Compound  Symmetry  Case  Functional  Remark  Result  measured
trigonal CSi₃  P3m1, #156  (0001) in-plane biaxial strain of -0.5%  LDA  -  electronic density of states near the Fermi level (within about 0.2 eV) 0.178 states/eV per atom  -
rhombohedral FeCoNi₂ intermetallic  R-3m, #166  -  AM05  -  electronic density of states near the Fermi level (within about 0.2 eV) 1.055 states/eV per atom; Fermi-surface average of v_F 3.020 10⁵ m/s; spin polarisation in the vicinity of the Fermi level -64.26 %; maximum local spin moment 2.370 μ_B  -
monoclinic NbPtTe₄ (niobium platinum telluride)  P2/m, #10  4.5 GPa  PBE+D3(BJ)  -  V/N 24.0 Å3/atom  -
Ag5CdSn2  Pmm2  -  r²SCAN  -  V/N 19.5 Å3/atom  -
orthorhombic AgCuO (silver copper oxide)  Cmme, #67  under uniaxial strain of +3.6% in the [001] direction, other dimensions fixed  PBE  -  lowest Γ-point phonon frequency excluding acoustic modes (imaginary reported as negative) 26.44 cm⁻¹  -
NbWHf2Ge8  Pmmm  -  PBEsol  -  electronic density of states near the Fermi level (within about 0.4 eV) 0.405 states/eV per atom  -
tetragonal Ge₅HfN₈  I-4, #82  -  PBEsol  doubtful  directional harmonic mean hole mass ⟨1/m_h*⟩⁻¹ 0.998 mₑ  -
TiSiO4  F-43m  on the lattice of GeSiO4  PBEsol+U  -  calculated E_gap 4.83 eV  -
triclinic SnGeSi₄  P-1, #2  -  PBEsol  -  lattice parameter along the a axis 6.904 Å; b-axis lattice constant 6.910 Å; c-axis lattice parameter 6.920 Å; theoretical density 3.736 g/cm3; avg. NN distance r_NN 2.392 Å; shortest bond length from Ge to its first coordination sphere 2.387 Å  -
orthorhombic BaSrSnTiO₆  Pmmm, #47  uniaxially strained by +0.5% along [001]  rigid-ion Morse (force field)  -  strain energy E_s 0.250 meV/atom; longitudinal stress in uniaxial tension (+) or compression (−) 1.223 GPa  -
Ga2AlN3  P63mc  +3.38% shear strain between [0001] and [11-20]  PBEsol  -  calculated E_gap 2.42 eV  Ga2AlN3 (alloy, P63mc): band gap 4.09 eV (film, photoluminescence peak)
β-Ga2O3  C2/m  +2% uniaxial strain along [010], other dimensions held  HSE06@PBE  -  calculated min. direct gap 3.450 eV  unstrained Ga2O3 (β, C2/m): smallest direct gap 4.9 eV (ARPES)